Calculated properties

FeTaTe3 (space group P2_1/m); HSE06+D3(BJ); V/N 24.7 A^3/atom [measured: FeTaTe3 (P21): volume 25.28 Å³/atom (diffraction)]
MgIn2 (space group P-62m); DFT (PBEsol); phonon-limited basal-plane resistivity at room temperature 12.51 uOhm cm; phonon-limited resistivity along the c axis at room temperature 12.63 uOhm cm; λe-ph 0.857; mean free path of electrons at room temperature 6.995 nm
In2CdF4 (space group I4/mmm); DFT (LDA) (remark: doubtful); εs 19.9
3R-TaS2, -3% uniaxial strain along [0001], other dimensions held; HSE06+D3(BJ); calculated electronic band gap 0.00 eV
Ca4MgTe5 (space group R-3m); PET-OMAD-S (machine-learned potential); wavenumber of the lowest-lying optical phonon at the Brillouin zone centre (negative if imaginary) 45.11 cm-1
BaLaNO (space group R3m); MACE-MPA-0 (machine-learned potential); elastic modulus C44 33.27 GPa; Hill-averaged Poisson ratio 0.289; speed of sound (longitudinal, polycrystalline) 4.701 km/s; S-wave velocity of the polycrystalline material 2.562 km/s; Debye temperature (elastic) 313.3 K
Ga9NAs8 (space group P31m), +2.4% biaxial strain in the (10-10) plane, other dimensions held; DFT (PBEsol); E_strain 13.01 meV atom⁻¹; mean in-plane stress σ∥ (positive = tensile) 3.921 GPa
YAlGa (space group P-6m2); GAM (remark: doubtful: it relaxed to a cell whose proportions differ from the given one's by over 8%); DOS near EF (about ±0.2 eV) 0.348 states/eV per atom; average band velocity magnitude at EF 6.497 10⁵ m/s; isotropic shear modulus μ (Hill approximation) 83.86 GPa; Young's modulus E in the Hill approximation 191.3 GPa; elastic modulus C11 201.4 GPa; elastic modulus C12 24.83 GPa